## orthorhombic InLaO3
DFT-r2SCAN results
lattice constant a: 5.949 Å
cell parameter along the b axis: 8.250 Å
unit-cell edge length c: 5.733 Å
measured: a = 5.941, b = 8.219, c = 5.725 Å (orthorhombic perovskite, single crystal, Pnma setting, on the paper's own axes)

## IrS2 (Pnma, no. 62)
DFT-HSE06 results
lattice constant a: 19.759 Å
cell parameter along the b axis: 3.565 Å
unit-cell edge length c: 5.618 Å
measured: a = 19.791, b = 3.567, c = 5.624 Å (diffraction, on the paper's own axes)

## ilmenite TiNiO3
optB86b-vdW results
lattice constant a: 5.034 Å
unit-cell edge length c: 13.659 Å
measured: a = 5.044, c = 13.819 Å (ilmenite)

## δ-Er2S3 (P2_1/m, no. 11)
BEEF-vdW results
lattice constant a: 10.136 Å
cell parameter along the b axis: 3.998 Å
unit-cell edge length c: 17.634 Å
β: 98.62 °

## scheelite-type MoCaO4
revPBE results
lattice constant a: 5.343 Å
unit-cell edge length c: 11.781 Å
measured: a = 5.23, c = 11.44 Å

## In3AgK2Se6 (C2/c, no. 15)
MS2 results
lattice constant a: 11.743 Å
cell parameter along the b axis: 11.736 Å
unit-cell edge length c: 21.438 Å
β: 98.23 °

## orthorhombic SiP
r2SCAN+rVV10 results
lattice constant a: 3.518 Å
cell parameter along the b axis: 20.508 Å
unit-cell edge length c: 13.827 Å
measured: a = 3.526, b = 20.563, c = 13.666 Å (293 K, diffraction, on the paper's own axes)

## HgYCsSe3 (Cmcm, no. 63)
rev-vdW-DF2 results
lattice constant a: 4.244 Å
cell parameter along the b axis: 15.829 Å
unit-cell edge length c: 11.028 Å
measured: a = 4.223, b = 15.839, c = 10.997 Å (153 K, diffraction, on the paper's own axes)

## orthorhombic NaBF4
r2SCAN-L results
lattice constant a: 6.780 Å
cell parameter along the b axis: 6.081 Å
unit-cell edge length c: 6.772 Å
measured: a = 6.842, b = 6.272, c = 6.795 Å (293 K, synchrotron powder XRD, on the paper's own axes)

## defect chalcopyrite Ga2ZnSe4
r2SCAN+rVV10 results
lattice constant a: 5.527 Å
unit-cell edge length c: 10.868 Å
measured: a = 5.496, c = 10.99 Å (defect chalcopyrite, 298 K, structure uncertain)

## iodargyrite (AgI)
r2SCAN0 results
lattice constant a: 4.664 Å
unit-cell edge length c: 7.603 Å
measured: a = 4.592, c = 7.51 Å (wurtzite)

## AlB2-type CrB2
optB86b-vdW results
lattice constant a: 2.950 Å
unit-cell edge length c: 3.039 Å
measured: a = 2.973, c = 3.072 Å (powder, X-ray diffraction)

## ZnMn2As2 (P-3m1, no. 164)
AM05 results
lattice constant a: 3.835 Å
unit-cell edge length c: 6.542 Å
measured: a = 4.099, c = 6.572 Å (diffraction)

## livingstonite (HgSb4S8)
PBE0 results
lattice constant a: 22.231 Å
cell parameter along the b axis: 4.189 Å
unit-cell edge length c: 30.355 Å
β: 103.35 °

## BaLiB9O15 (R-3c, no. 167)
rev-vdW-DF2 results
lattice constant a: 11.019 Å
unit-cell edge length c: 17.139 Å
measured: a = 10.964, c = 17.033 Å (293 K, diffraction)

## Ru3Ba4O10 (Cmce, no. 64)
revTPSS results
lattice constant a: 5.779 Å
cell parameter along the b axis: 13.236 Å
unit-cell edge length c: 13.054 Å
measured: a = 5.774 Å (single crystal, 300 K, single-crystal X-ray diffraction, on the paper's own axes)